Calculated properties

Q: What does r2SCAN give for monoclinic MgCd2ZnSb4 (#4)?
A: The ΔH_f is -0.15 eV/atom.

Q: What does HSE06 give for orthorhombic La13Bi11O24Se12 (#38)?
A: The calculated band gap is 2.75 eV.

Task: estimate the r2SCAN result for orthorhombic ScTaNbO2N3 (#36).
Answer: V/N 13.0 Å³/atom

Q: What does r²SCAN+U, from the elastic constants give for CuPd3O4 (Pmna)?
A: The longitudinal sound velocity v_l (polycrystalline average) is 5.48 km/s, the polycrystalline transverse sound velocity is 2.30 km/s and the θ_D from the elastic constants C_ij is 323 K.

Q: What does r2SCAN give for the (011) surface of orthorhombic boron oxyfluoride (BOF) (#62)?
A: The VBM depth below vacuum is 9.33 eV.

Task: estimate the HSE06 result for orthorhombic Rb2Te2 (#55).
Answer: calculated band gap 1.64 eV

Task: estimate the r²SCANh result for tetragonal ZnWNF5 (#75).
Answer: high-frequency dielectric constant 2.61, lowest Γ-point optical vibrational wavenumber 91 cm^-1 and highest Γ-point phonon frequency including LO–TO splitting 1138 cm^-1

Task: estimate the HSE06 result for hexagonal GeSb4Te7 (P-3m1).
Answer: calculated direct gap E_g^dir 0.54 eV

Q: What does r²SCAN+U give for orthorhombic Na2NiO2 (#36)?
A: The V/N is 11.6 Å³/atom.
In the lab, it shows a volume of 11.84 Å³/atom (diffraction).

Q: What does DD-r²SCANH give for hexagonal boron nitride (BN) (#186)?
A: The calculated band gap is 5.31 eV.
When BN (hexagonal, P63/mmc) is measured, the band gap is 5.97 eV (bulk).

Task: estimate the r²SCAN+U result for Nb2V2O5 (C2/m).
Answer: largest site-resolved magnetic moment 2.24 μ_B, magnetization 0.00 T and ferromagnetic stabilization energy relative to the lowest competing magnetic order -188.6 meV per magnetic atom

Q: What does r²SCAN+rVV10 with the gap of HSE06, with independent particles give for rhombohedral MgCd3Ge2Te3Se3 (#160)?
A: The maximum principal index of refraction at λ = 1550 nm is 3.75.

Q: What does r2SCAN give for an orthorhombic Ti4GaN2(130) slab (#63)?
A: The work function Φ is 3.83 eV.

Task: estimate the r²SCAN's bands fitted to HSE06's (with spin-orbit coupling) result for CdAlSbSe (R3m) (temperature: 600, bands: hse06, doping: 19).
Answer: band gap (+) or band overlap (−) of the band structure used, in HSE06 with SOC 1.06 eV

Q: What does r2SCAN give for monoclinic TlCuPSe3 (#14)?
A: The ρ is 5.66 g/cm³, the decomposition energy ΔE_d (compound minus competing phases) is 22 meV per atom and the cohesive energy E_c is 3.12 eV/atom.

Task: estimate the r²SCAN+U result for orthorhombic CsNiO2 (#61).
Answer: V/N 17.6 Å³/atom